Calculated properties

| Formula | Space group | Case | Method | Remark | Work function φ [eV] | measured |
|---|---|---|---|---|---|---|
| Ba₂GeSi | - | (010) surface slab, thickness ≈ 8 Å, indices referred to the ordered cell, Pb substituted for the outermost Si | DFT (r2SCAN) | - | 3.2 | - |
| MoW₃ | No. 71 | (010) facet, d_slab = 8.9 Å | DFT-PBE | - | 4.5 | - |
| W₂VSi₆ | No. 12 | (010) facet, d_slab = 9.0 Å | DFT-PBE | - | 4.3 | - |
| NbSe₂ | No. 194 | two-dimensional crystal, 1 ML | DFT (LDA) | - | 5.8 | NbSe2 (P63/mmc): work function = 5.9 eV |
| AlGaNi₂ | No. 225 | (110) facet, d_slab = 6.1 Å | DFT-PBEsol | - | 4.8 | - |
| BiIn | - | (100) surface slab, approximately 12 Å thick, with Sb on the outermost Bi sites | DFT-PBEsol | - | 4.3 | - |
| body-centered cubic Mo | - | (110) facet, d_slab = 8.9 Å | PW91 | - | 4.2 | work function = 4.95 eV ((110) face) |
| MgCuP | Pnma | (100) surface, 12.9 Å film | DFT-PBEsol | - | 2.5 | - |
| GaMnNi₂ | No. 139 | (100) facet, d_slab = 7.5 Å | DFT-PBE | - | 4.4 | - |
| GaTiSb | No. 43 | (100) facet, d_slab = 5.3 Å | rev-vdW-DF2 | - | 4.6 | - |
| Li3Cd | Fm-3m | (110) surface, 4.7 Å film | PBE+D3 | - | 2.8 | - |
| PdCo | - | (112̄0) surface slab, approximately 8 Å thick, with Pt on the outermost Pd sites | AM05 | - | 5.0 | - |
| Fe2Co | Fmmm | (010) surface, 9.9 Å film | RPBE | - | 4.5 | - |
| NiCuSb2 | P-3m1 | (11-20) surface, 4.0 Å film | DFT (r2SCAN) | - | 4.4 | - |
| Ga₂Zr₃ | No. 127 | (100) facet, d_slab = 3.6 Å | DFT-PBEsol | - | 3.9 | - |
| MgCuSn | F-43m | (110) surface, 8.7 Å film | rev-vdW-DF2 | - | 4.4 | - |
| Ta₂Be | No. 140 | (101) facet, d_slab = 9.4 Å | DFT-PBEsol | - | 4.1 | - |
| PdRuGeSi | No. 4 | (100) facet, d_slab = 4.8 Å | DFT-PBEsol | doubtful: the cells may differ in a second way, such as a distortion that only some of them made, so their differences needn't come from the stated change | 4.5 | - |
| AgTi₃ | No. 221 | (111) facet, d_slab = 7.0 Å | DFT (LDA) | - | 4.0 | - |
| BiSb₃Se₆ | - | tin incorporated on the antimony sublattice (Sn_Sb) (site 1 of 3) in a sheet, substitution level 1/6 | hybrid DFT (HSE06) | doubtful | 5.4 | - |
| Pd₂SrAs₂ | No. 139 | (100) facet, d_slab = 8.7 Å | DFT (r2SCAN) | - | 3.9 | - |
| L12 Fe3Pt | Pm-3m | (111) surface, 8.6 Å film | vdW-DF-cx | - | 4.7 | - |
| Ti | - | (0001) surface slab, approximately 12 Å thick, with Cu on the outermost Ti sites | DFT (r2SCAN) | - | 3.6 | - |
| Sn₂Mg₂As₃ | No. 160 | (112̄0) facet, d_slab = 6.1 Å | DFT-PBE | - | 4.3 | - |
| AlFeMo | No. 107 | (100) facet, d_slab = 5.7 Å | RPBE | doubtful | 4.1 | - |
| TiZrCN | P4/mmm | (110) surface, 9.0 Å film | DFT (r2SCAN) | - | 3.0 | - |
| TiHfSi₂ | No. 11 | (010) facet, d_slab = 7.4 Å | DFT (r2SCAN) | - | 3.8 | - |
| Cs2CuNbSe4 | Fddd | (100) surface, 7.2 Å film | DFT-PBEsol | - | 3.8 | - |
| In₂PAs | No. 166 | (112̄0) facet, d_slab = 3.9 Å | DFT (LDA) | - | 4.7 | - |
| CuTh₂ | - | (101) surface slab, roughly 9 angstroms thick | DFT-PBEsol | - | 3.3 | - |
| TiSi | No. 65 | (010) facet, d_slab = 10.5 Å | AM05 | - | 3.4 | - |
| TiRuGe | P4/nmm | (001) surface, 18.2 Å film | DFT-PBE | - | 3.9 | - |